When Al2O3 (R-3) is calculated with r2SCAN, the volume per atom is 8.9 Å³ per atom. Experiment gives Al2O3 (R-3c) a volume of 8.49 Å³/atom (298 K, diffraction).
When a (010)-oriented IrAgTe4 surface (P2_1/c) (thickness t = 13.2 Å) is calculated with PBEsol, the workfunction is 4.61 eV.
We ran TPSS on In4Ga2P3As3 (Cm) and found that its volume per atom is 25.8 Å³ per atom.
When Ga on the Al site (Ga_Al) (site 1 of 3) in CoAl6 (R-3m) (1-in-24 replacement) is calculated with LDA, the density of states within about 0.4 eV of the Fermi energy is 0.505 states/eV per atom, the degree of spin polarisation around E_F is -6.94 % and the maximum spin magnetic moment on a single atom is 0.368 Bohr magnetons.
We ran r2SCAN+D3(BJ) on Bi substituting for Te (site 2 of 4) in MoTe2 (P21/m) (6.25% Bi) and found that its cell length a is 6.347 Å, its unit cell dimension b is 3.498 Å, its c is 13.73 Å, its average distance from the impurity site to the 3 nearest atoms is 2.831 Å and its relative change in mean atomic volume is -1.126 %.
When the (110) face of osbornite (TiN) (thickness t = 10.4 Å) is calculated with PBEsol, the ⟨d_NN⟩ is 2.042 Å, the vertical distance between the film's topmost and bottommost nuclei is 8.857 Å and the closest atom–atom distance is 1.974 Å.
We ran PBE on InAlBAs3 (P3m1) and found that its bulk modulus B is 67 GPa.
We ran r2SCAN on Nb on the W site (Nb_W) (next to 2 Mo and 6 W) in ordered W0.6Mo0.4 (Fmmm) (16.7% Nb-doped) and found that its density of states within about 0.4 eV of the Fermi energy is 0.480 states/eV per atom.
We ran PBE on P on the O site (P_O) (5-fold site) in ZrGeO4 (F222) (doped with 5% phosphorus, biaxially strained by +1.5% in the ordered crystal's own (110) plane) and found that its net spin magnetisation per cell is 1 Bohr magnetons and its maximum spin magnetic moment on a single atom is 0.579 Bohr magnetons.
We ran PET-OMAD-S (machine-learned potential) on Cd5STe4 (Cm) and found that its volume per atom is 32.2 Å³ per atom.
We ran PW91 on a (101)-oriented ordered Pb2Si0.5Ge0.5 surface (P4/mmm) (thickness t = 12.4 Å) and found that its calculated VBM–CBM gap is 0.00 eV.
When Pb on the Ga site (Pb_Ga) (site 1 of 2) in InGa4AlP6 (R3) (1-in-8 replacement) is calculated with PBE0 (remark: doubtful), the calculated max. energy gap near E_F is 0.818 eV and the net spin magnetisation per cell is 1 Bohr magnetons.